formula; space group; theory; remark; result; lab value
RbInMo2O8; P-3; r²SCAN; -; formation enthalpy -2.14 eV per atom; -
Co3Ni2Pt; C2/m; r²SCAN; -; atomic volume 11.5 Å^3/atom; -
wurtz-stannite Li2CdSnS4; -; HSE; -; "computed minimum direct band gap 3.09 eV; ρ 3.39 g/cm3; energy relative to competing phases -11 meV/atom"; band gap = 3.26 eV (orthorhombic)
Fe4BN4; I-4; r²SCAN; -; atomic volume 9.8 Å^3/atom; -
NaEuO(SO4); Cmme; GGA-PBEsol; -; Hubbard-I promotion energy of an f electron into empty conduction states 8.5 eV; -
KNiFeF6; Imma; r2SCAN+U; the magnetic order is undecided; "largest site-resolved magnetic moment 4.07 μB; spontaneous magnetization 0.26 T; energy of the lowest non-ferromagnetic order relative to the ferromagnetic state -40 meV per magnetic atom"; -
rock-salt AgCl; Fm-3m; an optimally tuned hybrid with spin-orbit coupling; -; computed Eg 3.63 eV; band gap = 3.0 eV
Rb2Gd4Pd2O9; C2/m; r²SCAN; -; atomic volume 15.5 Å^3/atom; -
AgInF4; I41/amd; r²SCAN; -; magnetic moment per atom 0.00 μ_B/atom; -
Lu2TaIr5Si2; P4/mbm; GGA-PBE; -; "ρ 15.72 g/cm3; energy relative to competing phases 43 meV/atom; cohesive energy per atom 7.11 eV per atom; density of states at the Fermi level 0.32 per eV per atom"; -
Rh4Be3Si; Im-3m; r²SCAN; -; computed Eg 0.00 eV; -
LiTl2InF6; Fm-3m; HSE; -; magnetic moment per atom 0.00 μ_B/atom; -
Ni3Pt5Al8; Pm-3m; GGA-PBE; -; formation enthalpy -0.83 eV per atom; -
SrMnCl4; I41/a; r2SCAN+U+rVV10; -; formation enthalpy -2.22 eV per atom; -
InNbO3; C2/m; GGA-PBE; -; magnetic moment per atom 0.00 μ_B/atom; -
Be2PN3; Cmc21; r²SCAN; -; formation enthalpy -1.13 eV per atom; -